DFT results

With GGA-PBEsol, we obtain for monoclinic GaAlSc2Zn2O8 (Pm) a formation energy of -2.63 eV/atom.
With r²SCAN+rVV10, we obtain for AgInSi (I4mm) (remark: doubtful: it includes the strain energy of another functional's geometry) a formation energy of 0.37 eV/atom.
Calculations on orthorhombic Ga2MgAs2 (Cmmm) with GGA-PBE (remark: doubtful: it includes the strain energy of another functional's geometry) yield a formation energy of 0.16 eV/atom.
With GGA-PBE, we obtain for Mo2N (R-3m) a formation energy of -0.26 eV/atom. In experiments on Mo2N (I41/amd), the formation enthalpy is -81.89 kJ/mol (powder, 298 K, combustion calorimetry).
Calculations on orthorhombic TaO2 (Pbca) with MACE-MPA-0 (machine-learned potential) yield a formation energy of -2.72 eV/atom.
Calculations on trigonal ScYLa2O6 (P3m1) with SevenNet-l3i5 (machine-learned potential) yield a formation energy of -3.36 eV/atom.
With GGA-PBE, we obtain for LiLaW2Se8 (I-4) (remark: doubtful: it includes the strain energy of another functional's geometry) a formation energy of -0.56 eV/atom.
Calculations on LaVS4 (P2/m) with rVV10 (remark: doubtful: it includes the strain energy of another functional's geometry) yield a formation energy of -1.24 eV/atom.